First-principles data

- Mo2WN3 (P6_3/mmc, hexagonal), at a pressure of 5 GPa: r2SCAN volume change -1.284 %
- InN (indium mononitride): GFN1-xTB (tight binding) (remark: without LO-TO splitting) maximum zone-center phonon frequency (no LO-TO splitting) 432 cm⁻¹; vs experiment: InN (F-43m): highest zone-centre phonon 457 cm⁻¹ (film, Raman scattering)
- monoclinic zirconium oxide (P2_1/c, monoclinic): HSE06@PBE calculated band gap 5.56 eV; vs experiment: band gap 5.5 eV
- YB6 (Pm-3m): r2SCAN formation enthalpy -0.47 eV/atom
- W3MoS8 (R3m, rhombohedral), ε_biax = -0.75% in the (0001) plane: LDA strain energy per atom 1.905 meV/atom, mean biaxial stress (tension positive) -2.462 GPa
- Pd2CrNiO4 (P2/m): PBEsol avg. NN distance at the Cr site (6 neighbors) 1.936 Å
- FeCo2 (C2/m), +1.5% biaxial strain in the (001) plane: PBEsol net magnetization 1.91 Bohr magnetons per atom
- Ni3LaSr2O7 (Pmm2, orthorhombic): PBE+U cell volume per atom 13.6 Å³/atom
- Sn2PtSc (P4/mmm, tetragonal): PBEsol formation enthalpy -0.63 eV/atom
- PtNbSe2Te2 (P2/m, monoclinic): PBE+D3(BJ) density 8.100 g/cm3, avg. NN distance rNN 2.632 Å, unit cell dimension a 5.797 Å, b-axis lattice constant 3.686 Å, lattice parameter c 6.736 Å, β (conventional cell) 92.68 deg
- SnMgTe2 (R-3m), at 3 GPa: PBE DOS within ~0.2 eV of EF 0.069 states/eV per atom
- SnZnO2 (Pm), at 16 GPa: PBE+D3(BJ) cell volume per atom 12.5 Å³/atom